DFT results

Hf2Zr4B3C (space group C2) was studied in TM, where its volume equals 16.2 Å³/atom. Within HSE12s, L12 TiIr3 is found to have a volume of 14.0 Å³/atom. When it is measured, the volume is 14.21 Å³/atom (diffraction). Within MS-B86bl, Sc3CoAl4 (space group Im-3m) is found to have a volume of 18.1 Å³/atom. Within LDA, HfTiS2Se2 (space group P3m1) is found to have a volume of 20.8 Å³/atom. Within MACE-MPA-0 (machine-learned potential), Ba3Au2Cd2As4 (space group P-3m1) is found to have a volume of 28.2 Å³/atom. V2RhPt (space group P4/mmm) was studied in MACE-MPA-0 (machine-learned potential), where its volume equals 14.0 Å³/atom. WPt2Cu (space group P4/mmm) (+1.5% (100) biaxial strain) was studied in EAM (force field), where its volume equals 15.0 Å³/atom. Within vdW-DF-cx, CaAuSi (space group P4/nmm) is found to have a volume of 21.2 Å³/atom. Within HSE06, 1T-PdSe2 (space group P-3m1) (-1% uniaxial strain along [0001]) is found to have a volume of 20.1 Å³/atom. In the lab, unstrained PdSe2 (Pbca) shows a volume of 21.20 Å³/atom (diffraction). Zr3SiS (space group Cmcm) was studied in MACE-MPA-0 (machine-learned potential), where its volume equals 19.2 Å³/atom. Ta2NbTiN4 (space group Pmm2) was studied in HSE06, where its volume equals 10.4 Å³/atom. Within rVV10, PtTlF6 (space group C2/m) (remark: doubtful: it relaxed to a cell whose proportions differ from the given one's by over 8%) is found to have a volume of 14.1 Å³/atom. ordered GaTe0.125Se0.875 (space group P3m1) (-0.75% strain applied along the [11-20] axis) was studied in PET-MAD-S 1.6+D3(BJ) (machine-learned potential), where its volume equals 25.0 Å³/atom. Within PBEsol, ordered GeSe0.5S0.25Te0.25 (space group Cmmm) is found to have a volume of 21.9 Å³/atom. Ba2AgAuO4 (space group C2/m) was studied in OFR2, where its volume equals 17.5 Å³/atom. Within rev-vdW-DF2, Ba3NAs (space group P63/mmc) is found to have a volume of 31.5 Å³/atom.